PBEsol+D3 predicts that a neutral Hg monovacancy (VHg) (site 2 of 2) in ordered Cd0.25Hg0.75Se (P-42m) (under -0.5% of biaxial strain in the (001) plane, 32-atom cell, from the pure elements) (remark: doubtful: it includes the strain energy of another functional's geometry) has a formation energy of 2.27 eV.
PBE+D3(BJ) predicts that a 2D slab of Li4OI2 (I4/mmm) (1 layer) has a cleavage energy of 0.40 J/m².
DFT-PBE predicts that a (100)-oriented surface of D022 Al3Ta (3.9 Å film) has a density of states within about 0.2 eV of the Fermi level of 1.017 states/eV per atom.
DFT-PBE gives ordered W0.5Mo0.5 (P2_1/m) a shortest distance between two atoms of 2.743 Å.
RPBE gives the (100) surface of Li2GeO3 (Cmc21) (14.4 Å film) an electron affinity of 2.15 eV.
DFT-PBE predicts that BeLiP (P4/nmm) has a lattice constant a of 3.615 Å and a lattice constant c of 6.017 Å. In experiments on it, a = 3.617, c = 6.032 Å.
SevenNet-0 (machine-learned potential) predicts that a (111)-oriented surface of Zn3V (Pm-3m) (4.3 Å film) has a surface energy of 1.05 J/m².
DFT-PBEsol gives a neutral F vacancy in YTeF (R-3m) (24-atom cell, from the pure elements) (remark: doubtful) a formation energy of 4.71 eV.
rev-vdW-DF2 gives GeC (P6_3/mmc) a volume of 16.2 Å³ per atom.
DFT-PBE predicts that a neutral P vacancy (site 2 of 2) in Ga3P2Sb (P3m1) (24-atom cell) has a density of states within about 0.4 eV of the Fermi level of 0.139 states/eV per atom.
DFT-r2SCAN predicts that Ga at the Al position (GaAl) (site 2 of 5) in ordered W0.5Mo0.5Al5 (P312) (1 in 30) has a density of states within about 0.4 eV of the Fermi level of 0.174 states/eV per atom.
DFT-HSE06 gives a (11-20)-oriented surface of ordered Mg2Si0.5Ge0.5 (R-3m) (4.5 Å film) an ionization potential of 3.97 eV.
DFT (LDA) gives Zr2HgCdP3Cl3 (Cm) (remark: doubtful: it includes the strain energy of another functional's geometry) a formation energy of -0.78 eV per atom.
DFT-PBE predicts that a (111)-oriented surface of Ge (13.1 Å film, hydrogen-capped) has a surface energy relative to the bulk and H2 molecules of 0.310 J/m².
HSEsol gives the (110) surface of zinc-blende InP (F-43m) (8.4 Å film) a calculated smallest direct gap of 1.897 eV. Experimentally, bulk InP (F-43m) has a band gap of 1.34 eV (298 K).
DFT-PBE predicts that SnTiTe4 (Imma) has a volume of 31.9 Å³ per atom.
PBE+D3(BJ) gives a neutral In-on-Te antisite (InTe) in ordered In0.5Ga0.5Se0.75Te0.25 (P3m1) (32-atom cell) a mean outward shift of the defect site's first shell of neighbours of -0.254 Å and a largest shift of a host atom of 0.318 Å.
DFT (LDA) predicts that a (010)-oriented surface of marcasite-type FeP2 (Pnnm) (11.2 Å film) (remark: doubtful: it includes the strain energy of another functional's geometry) has a surface energy of 2.24 J/m².
DFT-PBEsol gives ordered Ba0.5Sr0.5ZrO3 (I-42m) a mean electronic relative permittivity of 4.821, a long-wavelength refractive index (mean over directions) of 2.196 and a birefringence (extraordinary less ordinary index) of 0.027.
DFT-PBE predicts that a (100)-oriented surface of Ni2YGe2 (I4/mmm) (8.1 Å film) has a surface energy of 1.46 J/m².
DFT-PBE gives SnCuAg2 (Pmmn) a bulk modulus of 85 GPa.
optB88-vdW predicts that a neutral O interstitial (O_i) in ordered Zr0.5Ti0.5N (R-3m) (32-atom cell) has a density of states within about 0.4 eV of the Fermi level of 0.322 states/eV per atom.
DFT-PBEsol gives SnC (P6_3mc) a lattice constant a of 3.551 Å and a lattice constant c of 11.61 Å.
DFT-r2SCAN predicts that wurtzite GaAs (P6_3mc) has a lattice constant a of 3.994 Å, a lattice constant c of 6.588 Å, a density of 5.279 g/cm³, a mean distance to the nearest neighbour of 2.451 Å and a shortest distance between two atoms of 2.451 Å. As measured, it has a = 3.989, c = 6.564 Å (powder). As measured, GaAs (cubic, F-43m) has a density of 5.32 g/cm³ (298 K).